{"compound": "ordered Mg₀.₅Zn₀.₅PtO₃", "space_group": "R3", "method": "r2SCAN meta-GGA", "remark": "without LO-TO splitting", "highest zone-center phonon frequency [cm-1]": 643}
{"compound": "β-Sn", "system": "-1.2% axial strain in the [100] direction", "method": "HSE12s", "remark": "without LO-TO splitting", "highest zone-center phonon frequency [cm-1]": 133, "measured": "unstrained Sn (beta-Sn, body-centred tetragonal, I41/amd): highest zone-centre phonon 125.1 cm⁻¹ (300 K, Raman scattering)"}
{"compound": "GaZnY₂", "space_group": "P4/mmm", "method": "MACE-MPA-0 (machine-learned potential)", "remark": "without LO-TO splitting", "highest zone-center phonon frequency [cm-1]": 143}
{"compound": "ordered Cu₂Sn₀.₅Ge₀.₅S₃", "space_group": "Cm", "system": "+3% (100) biaxial strain", "method": "N12", "remark": "without LO-TO splitting", "highest zone-center phonon frequency [cm-1]": 360}
{"compound": "AlIn₃NP₃", "space_group": "Cm", "method": "GFN1-xTB (tight binding)", "remark": "without LO-TO splitting", "highest zone-center phonon frequency [cm-1]": 394}
{"compound": "L12 MgAg₃", "method": "rev-vdW-DF2", "remark": "without LO-TO splitting", "highest zone-center phonon frequency [cm-1]": 218}
{"compound": "D03 WTa₃", "method": "SOGGA", "remark": "without LO-TO splitting", "highest zone-center phonon frequency [cm-1]": 187}
{"compound": "In₂Cu₅Au", "space_group": "I4/mmm", "method": "MACE-MPA-0 (machine-learned potential)", "remark": "without LO-TO splitting", "highest zone-center phonon frequency [cm-1]": 202}